First-principles data

1. Na3PtO4 (P2/c): DFT (r2SCAN) volume 11.6 Å³ per atom
2. triclinic Ca2Cu6Pt7AuO24 (P-1): r2SCAN+U formation energy -0.97 eV per atom
3. trigonal K3CaY3Sc6Ni6Bi8Se3 (P3m1): DFT (r2SCAN) density 6.16 g/cm³, energy above competing phases 65 meV/atom, cohesive energy 4.13 eV/atom, states at Fermi level 0.14 per eV per atom
4. orthorhombic lanthanum indate (Pnma): G0W0 from r2SCAN (with r2SCAN's spin-orbit coupling added) calculated least direct gap by G0W0 with spin-orbit coupling 4.70 eV, calculated excess of the least direct gap over the band gap by G0W0 with spin-orbit coupling 0.00 eV
5. monoclinic LiCuZnSiS4 (Pc), nickel dopant on a copper site (Ni_Cu): r2SCAN, against HSE06's band edges defect's donor level, below the conduction-band bottom 2.57 eV, defect's acceptor level, above the valence-band top 2.57 eV, defect's deepest level, from the nearer band edge 1.10 eV, peak energy of the acceptor's emission 2.28 eV, defect's classical barrier to capture 4.54 eV
6. rhombohedral HfMoC2 (R3m): DFT (r2SCAN) density 10.86 g/cm³, energy above competing phases 103 meV/atom, cohesive energy 7.33 eV/atom, states at Fermi level 0.02 per eV per atom
7. tetragonal Sr12Ga14O33 (I-4): hybrid DFT (HSE06) calculated band gap 2.47 eV
8. monoclinic CdAl3SiN5 (P21): hybrid DFT (HSE06) magnetic moment 0.00 μB per atom
9. tetragonal Cu4WO5 (I4): r2SCAN+U+rVV10 density 6.67 g/cm³, energy above competing phases 65 meV/atom
10. triclinic ZrGe8Si3Se24 (P1): r2SCAN+rVV10 volume 27.1 Å³ per atom
11. hexagonal Li2ZnO2 (P63/mmc): r2SCAN+rVV10 bulk modulus 111 GPa
12. tetragonal LuScTi4Ni8Pd10 (P4/mmm), (101) facet, ISPIN = 1: DFT (r2SCAN) surface energy 2.09 J/m²
13. triclinic Mg4Ni3Ga2O10 (P-1): hybrid DFT (HSE06) largest atomic moment 1.69 μB, magnetisation 0.00 T, lead of parallel spins over the best other order -1 meV per magnetic atom
14. tetragonal Fe17Pt2 (I4/mmm): DFT (r2SCAN) volume 12.2 Å³ per atom
15. Sr9B8O2N12S5 (C2): r2SCAN+rVV10 largest atomic moment 0.28 μB, magnetisation 0.00 T, lead of parallel spins over the best other order -67 meV per magnetic atom
16. orthorhombic Rb3NbTeS3 (Pnma): r2SCAN+rVV10 magnetic moment 0.00 μB per atom
17. tetragonal TiV4RuAg2 (P4/nmm), (001) facet: DFT (PBEsol) surface energy 1.09 J/m²
18. beta-tungsten: DFT (r2SCAN) volume 16.1 Å³ per atom; vs experimental value: volume = 16.42 Å³/atom (diffraction)
19. Gd2MgHfO6 (P21/c): r2SCANh calculated least direct gap 6.28 eV, density 8.28 g/cm³, energy above competing phases 18 meV/atom
20. rhombohedral FeGa (R-3m): DFT (r2SCAN) shear modulus 53 GPa, Young's modulus 139 GPa
21. CsRb2K(TeO3)2 (P-3): r2SCAN+rVV10 density 4.38 g/cm³, energy above competing phases 23 meV/atom, cohesive energy 3.76 eV/atom
22. cubic Rh8CdZn7Sb8 (Fm-3m): RPBE adsorption energy of H by RPBE -0.19 eV
23. rhombohedral Zn8Be24PdTe31 (R3m), (01-12) facet: DFT (r2SCAN) surface energy 0.37 J/m²
24. monoclinic Bi2SeS2 (C2/m), (100) facet: r2SCAN+D4 surface energy 0.17 J/m²